DFT results

compound	space group	case	functional	remark	result	measured
indium(I) chloride	Fm3̄m	-	DFT-r2SCAN	-	calculated minimum direct band gap 1.602 eV	-
Rb₂SnH₅F	I4mm	+0.75% strain applied along the [100] axis	DFT-r2SCAN	-	calculated minimum direct band gap 2.638 eV	-
Nb₂Fe₃Sn₂	R3m	-	BEEF-vdW	-	calculated minimum direct band gap 0.664 eV	-
K₂SiBr₆	I4/m	-	HSEsol	-	calculated minimum direct band gap 2.934 eV; median energy of optical transitions 9.385 eV	-
KNaLiAg₃P₂	R3m	-	DFT-r2SCAN	-	calculated minimum direct band gap 0.804 eV	-
C₃₈H₄₀Cl₆N₆O₂S₂	P1̄	external pressure of 2 GPa	r2SCAN+D3(BJ)	doubtful: the cell isn't fully relaxed	calculated minimum direct band gap 0.684 eV	-
Ba₂TlO₃F	P4/nmm	using the Ba₂InO₃F cell parameters	DFT-HSE06	-	calculated minimum direct band gap 3.097 eV	-
ordered Na₀.₅Li₀.₅ScS₂	P3m1	external pressure of 8 GPa	DFT-PBEsol	-	calculated minimum direct band gap 2.142 eV	-
YTaN₂O	C2/m	-	DFT (LDA)	-	calculated minimum direct band gap 0.715 eV	YTaN2O (alloy, Pnma): band gap 2.1 eV (diffuse reflectance)
xenon tetrafluoride	I4/m	external pressure of 4 GPa	GW (G₀W₀@PBEsol)	-	calculated minimum direct band gap 6.742 eV	-
Cd6Zn2Se5Te3	P3m1	-	GAM	doubtful: the gap is so narrow that the bands may be crossed or inverted	calculated minimum direct band gap 0.026 eV	-
chlorine	Pbca	external pressure of 8 GPa	r2SCAN+rVV10	-	calculated minimum direct band gap 1.756 eV	-